Calculations on MgZn2-type Cu2Cd with r²SCAN (remark: not checked against measurements) yield an EPC constant λ of 0.288, a transport e-ph coupling strength in the a direction, λtr,a of 0.287, a λtr along the c axis of 0.295 and an Allen-Dynes logarithmic average phonon frequency of 12.0 meV.

With RPBE, we obtain for ScOs2 [P63/mmc] (remark: not checked against measurements) an EPC constant λ of 0.882, a transport e-ph coupling strength in the a direction, λtr,a of 0.862, a λtr along the c axis of 0.878 and an Allen-Dynes logarithmic average phonon frequency of 13.0 meV. When it is measured, the electron–phonon coupling constant is 0.64 (hexagonal Laves C14, MgZn2-type, by McMillan's formula, heat capacity with McMillan inversion).

Calculations on nickel disilicide (NiSi2) [Fm-3m, #225] with GGA-PBEsol (remark: not checked against measurements) yield an EPC constant λ of 0.269, a λtr of 0.312 and an Allen-Dynes logarithmic average phonon frequency of 19.1 meV.

With GGA-PBEsol, we obtain for L12-ordered CuAu3 (remark: not checked against measurements) an EPC constant λ of 0.192, a λtr of 0.209 and an Allen-Dynes logarithmic average phonon frequency of 8.84 meV.

Calculations on Ta3AlC2 [P63/mmc] with r²SCAN (remark: not checked against measurements) yield an EPC constant λ of 0.0790, a transport e-ph coupling strength in the a direction, λtr,a of 0.0771, a λtr along the c axis of 0.0797 and an Allen-Dynes logarithmic average phonon frequency of 22.4 meV.

Calculations on LuNi2Ge2 [I4/mmm, #139] with RPBE (remark: not checked against measurements) yield an EPC constant λ of 0.465, a transport e-ph coupling strength in the a direction, λtr,a of 0.553, a λtr along the c axis of 0.474 and an Allen-Dynes logarithmic average phonon frequency of 11.1 meV.

Calculations on ZrCo2Si2 [I4/mmm, #139] with RPBE (remark: not checked against measurements) yield an EPC constant λ of 0.211, a transport e-ph coupling strength in the a direction, λtr,a of 0.236, a λtr along the c axis of 0.220 and an Allen-Dynes logarithmic average phonon frequency of 23.4 meV.

Calculations on Rh2Si [Pnma, #62] with RPBE (remark: not checked against measurements) yield an EPC constant λ of 0.499, a transport e-ph coupling strength in the a direction, λtr,a of 0.505, a λtr (∥ b) of 0.497, a λtr along the c axis of 0.499 and an Allen-Dynes logarithmic average phonon frequency of 16.4 meV.